First-principles data

Formula & Symmetry & Functional & Volume [Å³/atom] & lab value \\
\hline
rhombohedral YbAu$_{3}$Al$_{7}$ & R-3c, No. 167 & r²SCAN & 17.9 & volume = 17.85 Å³/atom (diffraction) \\
Rb5AsSe4Cl2 & Amm2 & r²SCAN+rVV10 & 36.7 & - \\
orthorhombic BaCuAs$_{2}$ & Fmm2, No. 42 & r²SCAN & 24.4 & - \\
ScTa5C6 & C2/m & r²SCAN & 11.2 & - \\
hexagonal CmCd$_{3}$P$_{3}$ & P6$_{3}$/mmc, No. 194 & r²SCAN & 23.6 & - \\
monoclinic K$_{2}$Ag$_{2}$CaCl$_{6}$ & C2/m, No. 12 & r²SCAN+rVV10 & 27.7 & - \\
Na2(OH)Cl & P21/m & r²SCAN & 15.1 & - \\
orthorhombic ZrCoAu & Cmcm, No. 63 & r²SCAN & 16.8 & - \\